Calculated properties

[r2SCAN+rVV10] Ti4N5 (space group I4/m): volume = 10.1 Å3/atom
[r²SCAN] Cu₁₅Ni (space group P6̄m2), Oᵢ center: O–host binding energy for a single guest atom = 0.31 eV, volume occupied by a single inserted O atom = 11.0 Å3, M_tot(host cell + one O atom) − M_tot(host cell) = 0.00 μ_B
[r2SCAN+U] Mg₂₄MnNi₇O₃₂ (space group Pm3̄m), (100) slab: surface energy σ = 1.06 J/m^2
[HSE06] AgInS₄Zn₂ (space group I4̄): calculated minimum direct band gap = 2.14 eV, calculated electronic band gap Eg with SOC included = 2.13 eV [expt.: Ag0.5In0.5ZnS2 (alloy): optical gap = 1.95 eV (solid solution of ZnS and AgInS2)]
[r2SCAN+rVV10] Rb₄Se₄Zr (space group P4₂/nmc): crystallographic density Dx = 3.65 g/cc, energy above the lowest-energy combination of other phases = -29 meV per atom, crystal binding energy relative to isolated atoms = 3.74 eV/atom
[r²SCAN] Al2Se2S (space group Imm2): hole polaron level above the VBM = 0.88 eV, hole self-trapping energy = 0.18 eV
[HSE06] ScInS3 (space group I41/amd): calculated bandgap = 2.42 eV
[r²SCAN] HPt₁₀Sr₂ (space group Cmm2): crystallographic density Dx = 15.45 g/cc, energy above the lowest-energy combination of other phases = 21 meV per atom, crystal binding energy relative to isolated atoms = 5.37 eV/atom, total DOS at the Fermi energy = 0.64 per eV per atom
[HSE06] AsNdOZn (space group R3̄m) (remark: 4f levels left out): calculated minimum direct band gap = 1.76 eV, calculated electronic band gap Eg with SOC included = 1.50 eV [expt.: AsNdOZn (P4/nmm): band gap = 1.9 eV (optical)]
[r²SCAN] BPt₂ (space group P6₃/mmc): total magnetic moment per atom = 0.00 Bohr magnetons per atom
[r²SCAN] Ga₇Sr₈ (space group P2₁3): crystallographic density Dx = 4.10 g/cc, energy above the lowest-energy combination of other phases = -32 meV per atom, crystal binding energy relative to isolated atoms = 2.76 eV/atom, total DOS at the Fermi energy = 0.15 per eV per atom
[r²SCAN] Bi4Nb2O11 (space group P-1): bulk elastic modulus = 78 GPa
[r2SCAN+U] SrCa2V2O8 (space group R-3): bulk elastic modulus = 99 GPa
[HSE06] Ag2CdGeTe3Se (space group Cm): calculated bandgap = 0.63 eV
[r²SCAN] Lu2Be2GeO7 (space group P-421m): total magnetic moment per atom = 0.00 Bohr magnetons per atom
[DD-r2SCANH with spin-orbit coupling] wurtzite-stannite Cu₂MgS₄Si: calculated bandgap = 3.43 eV [expt.: band gap = 3.2 eV (orthorhombic)]
[r²SCAN] spinel CdO₄Rh₂: shear modulus = 44 GPa, E-modulus = 122 GPa
[r²SCAN] Ti (space group P6/mmm): crystallographic density Dx = 4.64 g/cc, energy above the lowest-energy combination of other phases = -1 meV per atom, crystal binding energy relative to isolated atoms = 4.69 eV/atom, total DOS at the Fermi energy = 0.72 per eV per atom [expt.: Ti (P63/mmc): cohesive energy = 4.85 eV per atom (0 K); Ti (hcp, P63/mmc): density = 4.507 g/cm³ (293 K)]
[r2SCAN+rVV10] CsI₇ (space group Cmcm): formation energy per atom = -0.38 eV/atom
[r²SCAN] Ag₂CdGeTe₄ (space group I4̄): energy cost of the most favourable interchange of two atoms of different species = 0.16 eV
[r2SCAN+rVV10] Cl₆SSn₄ (space group Cm): total magnetic moment per atom = 0.00 Bohr magnetons per atom
[r2SCAN+U] CaO₈P₂V (space group C2/m): shear modulus = 58 GPa, E-modulus = 141 GPa
[r²SCAN] Al₃₁FeO₄₈ (space group R3) (remark: the magnetic order is undecided): maximum local magnetic moment = 3.86 μ_B, magnetization = 0.09 T, energy of the lowest non-ferromagnetic order relative to the ferromagnetic state = 0.0 meV per magnetic atom
[r2SCAN+rVV10] AgCu₄Nd (space group F4̄3m), (110) slab: surface energy σ = 1.73 J/m^2
[r2SCAN+rVV10] Er2TeS (space group R3m): bulk elastic modulus = 89 GPa
[r2SCAN+U] Ca₂₄Co₅O₃₆Rh (space group P3̄): shear modulus = 65 GPa, E-modulus = 165 GPa
[r2SCAN+rVV10] AsBi₃Te₂ (space group C2/c), (100) slab: surface energy σ = 0.23 J/m^2
[HSE06] Al2WO6 (space group P-31m), element: Li: average binding energy per Li atom in the voids = 1.23 eV, V_avg for Li intercalation = 1.23 V, ΔV/V0 on Li insertion = 11.3 %, calculated Eg after Li filling = 1.88 eV
[r²SCAN] Ca3Si2P4 (space group P21/c): shear modulus = 45 GPa, E-modulus = 109 GPa
[r²SCAN] MgMoSc (space group P4/nmm): formation energy per atom = -0.03 eV/atom
[r²SCAN] C₂NZr₃ (space group P3̄m1), Fᵢ center: F–host binding energy for a single guest atom = 0.74 eV, volume occupied by a single inserted F atom = 11.4 Å3, M_tot(host cell + one F atom) − M_tot(host cell) = 0.00 μ_B
[r²SCAN] B₆Fe₅ (space group Cmmm), no spin: volume = 7.5 Å3/atom